When unstrained Y2O3 (cubic, Ia-3) is measured, the density is 5.03 g/cm³ (theoretical density). With DFT-PBEsol, we obtain for A-type yttrium oxide ((101̄0) biaxial strain, ε = +2%) a c-axis lattice parameter of 5.899 Å, a crystal density of 5.564 g/cm³, a ⟨dNN⟩ of 2.241 Å, a min. O–1NN distance of 2.187 Å, a first-shell O bond distance (max.) of 2.618 Å and an εzz (z normal to the (101̄0) plane) of -2.205 %.
With DFT-PBEsol, we obtain for C2 Ta1 V1 [I4₁/amd] (-2% strain applied along the [100] axis) a c-axis lattice parameter of 8.610 Å, a crystal density of 10.79 g/cm³, a ⟨dNN⟩ of 2.111 Å, a min. Ta–1NN distance of 2.115 Å, a first-shell Ta bond distance (max.) of 2.192 Å and a mean ε_trans of 0.304 %.
With DFT-PBE, we obtain for Cl4 Cs1 K3 [R3̄m] (-0.8% strain applied along the [112̄0] axis) a c-axis lattice parameter of 45.75 Å, a crystal density of 2.320 g/cm³, a ⟨dNN⟩ of 3.242 Å, a min. Cl–1NN distance of 3.211 Å, a first-shell Cl bond distance (max.) of 3.462 Å and a mean ε_trans of 0.245 %.
Measurements on unstrained As2 Au1 K5 (P63/mmc) find a = 5.73, c = 19.216 Å (diffraction). Calculations on As2 Au1 K5 [P6₃/mmc] ((101̄0) biaxial strain, ε = +0.8%) with DFT-PBEsol yield a c-axis lattice parameter of 19.30 Å, a crystal density of 3.311 g/cm³, a ⟨dNN⟩ of 2.992 Å, a min. As–1NN distance of 2.479 Å, a first-shell As bond distance (max.) of 2.479 Å and an εzz (z normal to the (101̄0) plane) of -0.469 %.
Calculations on Cu3 Pt2 [R3̄m] ((112̄0) biaxial strain, ε = +1%) with DFT-PBE yield a c-axis lattice parameter of 32.61 Å, a crystal density of 13.96 g/cm³, a ⟨dNN⟩ of 2.603 Å, a min. Cu–1NN distance of 2.556 Å and a first-shell Cu bond distance (max.) of 2.720 Å.
In the lab, unstrained Al4C3 (D71, R-3m) shows a density of 2.95 g/cm³. In the lab, unstrained Al4C3 (D7_1 type, R-3m) shows a = 3.33, c = 24.98 Å. Calculations on rhombohedral aluminum carbide (+2.4% strain applied along the [11̄00] axis) with DFT-PBE yield a c-axis lattice parameter of 25.06 Å, a crystal density of 2.891 g/cm³, a ⟨dNN⟩ of 1.976 Å, a min. C–1NN distance of 1.927 Å, a first-shell C bond distance (max.) of 2.243 Å and a mean ε_trans of -0.508 %.
With DFT-PBE, we obtain for LuGaO3 [C2/m] (remark: doubtful) a c-axis lattice parameter of 6.908 Å.
Calculations on Pb1 Sn4 Te5 [I4/mmm] ((100) biaxial strain, ε = +2%) with DFT-r2SCAN yield a c-axis lattice parameter of 32.66 Å, a crystal density of 6.482 g/cm³, a ⟨dNN⟩ of 3.214 Å, a min. Te–1NN distance of 3.208 Å, a first-shell Te bond distance (max.) of 3.327 Å and an εzz (z normal to the (100) plane) of -1.206 %.